With PET-OMat-S (machine-learned potential), we obtain for Pb substituting for Ir (site 2 of 2) in TaIr [Pmma] (1 in 12) a substitution energy of 3.21 eV.
Calculations on a (10-10)-oriented surface of rhombohedral CoNi3 [R-3m] (film thickness 4.9 Å) with GGA-PBEsol yield a density of states within about 0.2 eV of the Fermi energy of 1.492 states/eV per atom, a spin polarisation in the vicinity of the Fermi level of -76.15 % and a largest local spin magnetic moment μ_spin of 1.887 μB.
Calculations on a scandium atom occupying a zirconium lattice site in orthorhombic ZrPdSi [Pnma] (1 in every 8 substituted) with GGA-PBEsol yield a calculated ε(lowest unoccupied) − ε(highest occupied) of 0.000 eV.
With r²SCAN, we obtain for a carbon atom occupying a nitrogen lattice site (next to 2 Ge) in monoclinic Y2ZnGeN4 [Pm] (1 in every 16 substituted) a substitution energy of 2.47 eV.
Calculations on a cadmium atom occupying a magnesium lattice site in half-Heusler MgNiSb [F-43m] (1 in every 8 substituted) with r²SCAN yield a substitution energy of 0.91 eV.
With r²SCAN, we obtain for a (100)-oriented surface of tetragonal Tl2HgGeTe4 [I-42m] (film thickness 4.2 Å) an E_vac − E_CBM of 4.43 eV.
With GGA-PBEsol, we obtain for tetragonal Ca3MgAg2 [P4/mmm] a formation energy per atom of -0.22 eV atom⁻¹.
Calculations on monoclinic Cs2KHSe2O8 [C2/m] with LAK (remark: doubtful) yield a direction-averaged hole mass mh (harmonic mean) of 5.619 m₀.
With WC, we obtain for Ti5C2N3 [Immm] a density of states within about 0.4 eV of the Fermi energy of 0.337 states/eV per atom.
With GGA-PBEsol, we obtain for a (010)-oriented surface of monoclinic La3Pt4Ge2 [C2/m] (film thickness 6.5 Å) a surface energy of 1.34 J/m^2.
With r2SCAN+rVV10, we obtain for an isolated sheet of alpha-tin monoselenide [Pnma] (2-layer-thick film) an E_vac − E_CBM of 3.49 eV. In the lab, SnSe (orthorhombic (GeS-type, Pnma)) shows an electron affinity of 4.03 eV ((100) face, photoemission plus optical absorption).
Calculations on the (010) surface of In2B2PAs3 [Cm] (7.5 Å film) with r²SCAN yield a surface energy of 0.27 J/m^2.